Calculated properties

1. AuAgS<sub>2</sub>(010) surface in C2/m, t<sub>film</sub> = 7.2 Å: HISS mean density of states in a window of roughly ±0.2 eV centred on E<sub>F</sub> 0.351 states/eV per atom
2. AlAgSiO<sub>4</sub> in I-4, Ga incorporated on the Si sublattice, 1 out of 5: HSE06 theoretical largest gap near E<sub>F</sub> 3.434 eV, theoretical energy separation between the highest filled and lowest empty states 0.119 eV, total spin moment per cell 1 μ_B, largest local magnetic moment (spin contribution) 0.126 μ_B
3. CrV<sub>8</sub>(100) surface in I4/mmm, t<sub>film</sub> = 8.8 Å: HSE06 work function φ 3.68 eV
4. Al<sub>6</sub>P<sub>4</sub>AsSb in Pm: RS-DDH theoretical largest gap near E<sub>F</sub> 1.276 eV, theoretical energy separation between the highest filled and lowest empty states 1.276 eV
5. IrSb<sub>2</sub>(001) surface in P2<sub>1</sub>/c, t<sub>film</sub> = 6.1 Å: r2SCAN theoretical energy gap 0.00 eV [experiment: bulk IrSb2 (P21/c): band gap = 0.98 eV (polycrystal, from high-temperature transport measurements)]
6. Cu<sub>3</sub>SrGe<sub>2</sub>(110) surface in C2/m, t<sub>film</sub> = 11.6 Å: r2SCAN+D3(BJ)-ATM mean density of states in a window of roughly ±0.2 eV centred on E<sub>F</sub> 0.442 states/eV per atom
7. Fe<sub>5</sub>Si<sub>2</sub>Ge in I4/mmm: mBEEF (remark: doubtful: it includes the strain energy of another functional's geometry) ΔE<sub>mix</sub> vs. Im-3m Fe<sub>5</sub>Si<sub>3</sub> and Im-3m Fe<sub>5</sub>Ge<sub>3</sub> 4.028 meV atom⁻¹
8. MgZn3O4 in Pmc21, N substituting for O (site 1 of 4), 6.25% N: BEEF-vdW total spin moment per cell 1.001 μ_B, largest local magnetic moment (spin contribution) 0.498 μ_B
9. FePt4Pd in P4/mmm: PBEsol+DMFT highest long-lived on-site d-electron moment in the paramagnetic (PM) phase 2.608 μ_B, largest unscreened (instantaneous) d-shell local moment 2.839 μ_B
10. SnAg<sub>8</sub> in I4/mmm: PET-OMAD-S (machine-learned potential) G<sub>Hill</sub> 32.14 GPa, Young's modulus (Voigt–Reuss–Hill average) 87.50 GPa, single-crystal elastic constant C11 153.6 GPa, single-crystal elastic constant C12 68.33 GPa, single-crystal elastic constant C13 90.45 GPa, single-crystal elastic constant C33 139.9 GPa
11. VRb<sub>2</sub>F<sub>2</sub>Cl<sub>4</sub>(110) surface in C2/m, t<sub>film</sub> = 16.8 Å: PBEsol ionization potential 5.48 eV
12. Ga<sub>3</sub>NiIr<sub>2</sub>Ti<sub>3</sub>(10-10) surface in P-62m, t<sub>film</sub> = 18.4 Å: r2SCAN+rVV10 surface energy σ 2.81 J/m2
13. GaInCaF<sub>6</sub> in P312, Mg incorporated on the In sublattice, dopant: Mg, 16.7%: BLYP theoretical largest gap near E<sub>F</sub> 3.249 eV, theoretical energy separation between the highest filled and lowest empty states 0.000 eV
14. Zn<sub>3</sub>PtCa<sub>3</sub> in P-1, Ag incorporated on the Pt sublattice, 1 out of 4: rev-vdW-DF2 mean density of states in a window of roughly ±0.4 eV centred on E<sub>F</sub> 0.618 states/eV per atom
15. Sn<sub>2</sub>Al<sub>3</sub>CoSc<sub>3</sub> in P31m, Ga incorporated on the Al sublattice, 1 out of 9: r2SCAN energy of substitution 0.12 eV
16. Sn<sub>2</sub>AuPdSr(100) surface in P4/nmm, t<sub>film</sub> = 7.0 Å: r2SCAN+SOC (remark: doubtful: it includes the strain energy of another functional's geometry) surface energy σ 0.79 J/m2
17. Sc<sub>3</sub>Ca<sub>4</sub>Li in Cmmm: r2SCAN polycrystalline transverse sound velocity 1.985 km s⁻¹, Θ<sub>D</sub> (elastic) 209.5 K
18. SnIrSe(110) surface in P2<sub>1</sub>/c, t<sub>film</sub> = 8.6 Å: LAK (remark: doubtful: it includes the strain energy of another functional's geometry) surface energy σ 1.01 J/m2
19. In<sub>12</sub>ScSr<sub>3</sub> in P4/mmm, neutral Sr-site vacancy (site 2 of 2), periodic cell with 32 atoms: PBEsol mean density of states in a window of roughly ±0.4 eV centred on E<sub>F</sub> 0.525 states/eV per atom
20. AuY<sub>5</sub>Te<sub>4</sub>(001) surface in I4/m, t<sub>film</sub> = 12.1 Å: HSEsol (remark: doubtful: it includes the strain energy of another functional's geometry) surface energy σ 0.61 J/m2
21. VZr<sub>4</sub>C<sub>2</sub>N<sub>3</sub> in Imm2, neutral C-site vacancy (site 1 of 2), periodic cell with 30 atoms: LDA mean density of states in a window of roughly ±0.4 eV centred on E<sub>F</sub> 0.372 states/eV per atom
22. InPt<sub>2</sub>SrSb in P2<sub>1</sub>/m: HSE12s+SOC theoretical energy gap 0.00 eV
23. BiNi(100) surface in Cmcm, t<sub>film</sub> = 3.7 Å: r2SCAN work function φ 4.34 eV
24. LaGe in Cmcm, (100) surface, 4.5 Å film: PET-OMat-S (machine-learned potential) surface energy σ 0.97 J/m2